## Cs4SSe [R-3m]
PBEsol results
remark: without LO-TO splitting
top zone-centre optical mode: 151 cm-1

## Fr2SbIBr4 [I4mm]
r2SCAN+SOC results
directional harmonic mean hole mass ⟨1/mh*⟩⁻¹: 2.002 m_0

## Bi2Sb2S2Te3Se [Cm]
HSE06+D3(BJ) results
calculated energy gap: 0.78 eV

## Cd5S4Se [R3m], under 4 GPa pressure
r2SCAN results
calculated Eg (direct): 1.307 eV

## Mn3HgS2Te2 [P3m1]
PET-OMat-S (machine-learned potential) results
remark: not the ground state
lowest optical-branch frequency at the BZ center (negative for an imaginary mode): 20.77 cm-1

## Nb3Co4Zn [R-3m], lattice parameters set to Cr3Co4Zn values
GAM results
N(E) within ~0.2 eV of EF: 0.990 states/eV per atom

## Sn4AsI5 [C2/m]
GW (G0W0@HSE06) results
calculated energy gap: 0.85 eV

## Mo2WAl [P4/mmm]
MS-PBEl results
N(E) within ~0.2 eV of EF: 0.926 states/eV per atom
Fermi velocity averaged over the Fermi surface: 3.292 10⁵ m/s

## La2Pt4ZnAg3 [C222], (100) plane strained biaxially by +1%
HSE06 results
volume: 20.9 A^3/atom

## CaAl4As4Se [R3m]
LDA results
volume: 24.2 A^3/atom

## NiIr7 [Fm-3m]
PBEsol results
volume: 13.7 A^3/atom

## ScAlN2 [Pmc21]
LDA results
formation enthalpy: -2.04 eV atom⁻¹

## K2YScTe4 [P2/m]
r2SCAN results
directional harmonic mean hole mass ⟨1/mh*⟩⁻¹: 0.342 m_0

## Cs2YSbTe4 [P2/m]
PET-OMat-S (machine-learned potential) results
Hill-averaged shear modulus GH: 14.61 GPa
Young's modulus E in the Hill approximation: 36.66 GPa
VRH Poisson's ratio: 0.255
polycrystalline longitudinal sound velocity: 2.963 km s⁻¹
polycrystalline transverse sound velocity: 1.699 km s⁻¹
Debye temperature ΘD from the average sound velocity: 163.7 K

## ScCu2O4 [I41/a]
HSE06 results
N(E) within ~0.4 eV of EF: 0.139 states/eV per atom
spin polarisation near the Fermi level: 100 %
largest local magnetic moment (spin contribution): 0.473 μ_B

## Ge5Si3 [R3m], -1.2% strain applied along the [11-20] axis
HSEsol results
lowest optical-branch frequency at the BZ center (negative for an imaginary mode): 62.20 cm-1

## Pd5Al3 [Cmmm]
PBEsol results
remark: without LO-TO splitting
top zone-centre optical mode: 332 cm-1

## InFeB2O6 [R-3]
TASK results
remark: not the ground state
largest local magnetic moment (spin contribution): 4.319 μ_B

## TiAu4 [I4/m], -1.5% strain applied along the [100] axis
WC results
calculated energy gap: 0.00 eV

## rutile-type ZrO2 [P42/mnm]
rigid-ion Morse (force field) results
volume: 12.8 A^3/atom
experiment: ZrO2 (P21/c): volume 11.72 Å³/atom (diffraction)

## ErPtBi [F-43m], lattice parameters set to ErPtSb values
HSE12 results
remark: doubtful: the run may have ended in a false, metastable or unconverged electronic or spin state
calculated energy gap: 0.00 eV

## MgHg4STe4 [I-4m2], (001) plane strained biaxially by +0.75%
MACE-MPA-0 (machine-learned potential) results
strain-induced change in total energy: 0.478 meV atom⁻¹
average in-plane stress (tensile positive): 0.293 GPa

## MgZnTe2 [P-4m2], -2.25% biaxial strain in the (001) plane
PBEsol results
remark: without LO-TO splitting
top zone-centre optical mode: 310 cm-1

## CaGa2S2Te2 [C2]
HISS results
calculated Eg (direct): 3.725 eV
directional harmonic mean hole mass ⟨1/mh*⟩⁻¹: 0.504 m_0
Hill-averaged shear modulus GH: 16.42 GPa
Young's modulus E in the Hill approximation: 42.23 GPa
VRH Poisson's ratio: 0.286
polycrystalline longitudinal sound velocity: 3.660 km s⁻¹